formula & space group & case & functional & mean atomic volume [Å³ per atom] & experimental value \\
\hline
InSb & P4/mmm & started as Cmmm & optB88-vdW & 29.3 & InSb (F-43m): volume = 33.98 Å³/atom (diffraction) \\